Calculated properties

DFT-HSE06 gives BiCaK in #129 a calculated energy gap of 1.5 eV.

When GaCuSr2O3S (P4/nmm) is measured, the band gap is 2.43 eV (powder, diffuse reflectance). DFT-r2SCAN predicts that GaCuSr₂O₃S in #129 has a calculated energy gap of 1.2 eV.

DFT-PBE predicts that ScYLi₄Si₄ in #123 has a calculated energy gap of 0.0 eV.

r2SCANh predicts that Ti₂MgBa₃O₈ in #164 has a calculated energy gap of 6.0 eV.

DFT-PBE predicts that ErOBr in #129 (remark: 4f levels left out) has a calculated energy gap of 4.5 eV.

PBE0 gives SrCaHf2O6 in R3 a calculated energy gap of 7.2 eV.

DFT-HSE06 gives zircon-type VTbO₄ (remark: 4f levels left out) a calculated energy gap of 4.5 eV.

Experiment gives Rh2O3 (I, R-3c) a band gap of 1.4 eV. DFT-r2SCAN gives Rh2O3 in P3m1 a calculated energy gap of 0.9 eV.